Computed values

Compound, Symmetry, Case, Theory, Remark, ω_max(Γ) [cm-1], experimental value
α-GeTe, R3m, -1% biaxial strain in the (0001) plane, DFT-PBEsol, without LO-TO splitting, 129, "unstrained GeTe (rhombohedral ferroelectric, R3m): highest zone-centre phonon = 127 cm⁻¹ (Raman scattering)"
tetragonal NbTiN₂, P4/nmm, -, DFT-PBEsol, without LO-TO splitting, 581, -
NbMoN2, Pmm2, -, DFT-PBEsol, without LO-TO splitting, 604, -
tetragonal RhPtCu₂, P4/mmm, -, PET-OMat-S (machine-learned potential), without LO-TO splitting, 221, -
fluorite-type TiH₂, -, pressurized to 4 GPa, DFT-PBE, without LO-TO splitting, 1321, -
Mo3Ru2Al, P4/mmm, -, PET-OMat-S (machine-learned potential), without LO-TO splitting, 338, -
orthorhombic TaW₂Nb, Pmmm, at the lattice parameters of TaW₂Mo, DFT-PBEsol, without LO-TO splitting, 268, -
antiperovskite Sr3PbO, Pm-3m, -, PET-OMAD-S (machine-learned potential), without LO-TO splitting, 241, -
hexagonal Ni₃Pd, P6₃/mmc, -, PET-OMat-S (machine-learned potential), without LO-TO splitting, 263, -
half-Heusler MgNiBi, -, -, PET-OMAD-S (machine-learned potential), without LO-TO splitting, 230, -
L21 ScPd₂Al, -, -, PET-OMAD-S (machine-learned potential), without LO-TO splitting, 268, -
trigonal AuAg₂In, P-3m1, -, DFT-r2SCAN, without LO-TO splitting, 159, -
cubic LaIn₃, Pm-3m, -, DFT-PBEsol, without LO-TO splitting, 145, -
trigonal Pb₃Se₂Te, P-3m1, -, PET-OMAD-S (machine-learned potential), without LO-TO splitting, 127, -
trigonal Cs₂PtC₂, P-3m1, -, DFT-PBEsol, without LO-TO splitting, 1797, "highest zone-centre phonon = 1835 cm⁻¹ (powder, Raman)"
wurtzite BP, -, pressurized to 16 GPa, PET-OMAD-S (machine-learned potential), without LO-TO splitting, 863, "BP (zinc blende, F-43m) at ambient pressure: highest zone-centre phonon = 794 cm⁻¹ (300 K, Raman scattering)"
cubic LiF, Fm-3m, pressurized to 3 GPa, DFT-PBEsol, without LO-TO splitting, 338, LiF (Fm-3m) at ambient pressure: highest zone-centre phonon = 305.2 cm⁻¹
cubic TaC, -, pressurized to 4 GPa, DFT-PBEsol, without LO-TO splitting, 578, -
RuIrCuPt, P4mm, -, DFT-r2SCAN, without LO-TO splitting, 253, -
orthorhombic NiCuAl, Imm2, -, DFT-PBEsol, without LO-TO splitting, 313, -
trigonal TaVC, P3m1, -, DFT-r2SCAN, without LO-TO splitting, 652, -
L12 Pt₃Sn, -, pressurized to 12 GPa, DFT-PBEsol, without LO-TO splitting, 199, -
tetragonal RuCuTi₂, P4/mmm, -, PW91, without LO-TO splitting, 306, -
tetragonal IrRhAl₂, P4/mmm, -, DFT-PBE, without LO-TO splitting, 331, -